When Mn4CrSe8 (space group R-3m) is calculated with HISS, the largest spin moment on one atom is 4.526 μB. When VMgO3(010) surface (space group No. 63) (thickness t = 20.3 Å) is calculated with r2SCAN, the largest spin moment on one atom is 0.801 μB. When a neutral Al-site vacancy (VAl) (site 1 of 5) in Al5InSb6 (space group No. 156) (periodic cell with 48 atoms) is calculated with AM05, the largest spin moment on one atom is 0.160 μB. When MnLiKCl6(11-20) surface (space group No. 149) (thickness t = 12.5 Å) is calculated with HSE06 (remark: doubtful: the cell's symmetry or starting geometry may have kept it from a lower structure), the largest spin moment on one atom is 3.242 μB. When the (110) surface of Gd3CuO6 (space group P-1) (5.9 Å film) is calculated with HISS, the largest spin moment on one atom is 6.911 μB. When a neutral F-site vacancy (VF) (site 1 of 6) in GaSnCsF6 (space group No. 1) (periodic cell with 27 atoms) is calculated with HSE06 (remark: doubtful: differences from other cells or methods may come from unequal k-meshes, smearings or other settings), the largest spin moment on one atom is 0.104 μB. We ran SOGGA on inverse Heusler Mn2CoAl (space group F-43m) (remark: doubtful) and found that its largest spin moment on one atom is 2.443 μB. We ran HSE06 on CrRb3H6(110) surface (space group No. 225) (thickness t = 6.2 Å) and found that its largest spin moment on one atom is 2.403 μB. When rock-salt CrN (space group Fm-3m) is calculated with HSE03 (remark: not the ground state), the largest spin moment on one atom is 2.882 μB. Measurements on CrN (Fm-3m) find an ordered moment of 2.4 μB (for Cr, in the orthorhombic phase below the Néel point, by neutron diffraction). When Ni3Se4O10Cl2 (space group No. 12) is calculated with r2SCAN (remark: not the ground state), the largest spin moment on one atom is 1.678 μB. When VBa2O4 (space group No. 14) is calculated with r2SCAN, the largest spin moment on one atom is 0.725 μB. When MnTeMoO6 (space group No. 18) is calculated with rVV10 (remark: not the ground state), the largest spin moment on one atom is 4.227 μB.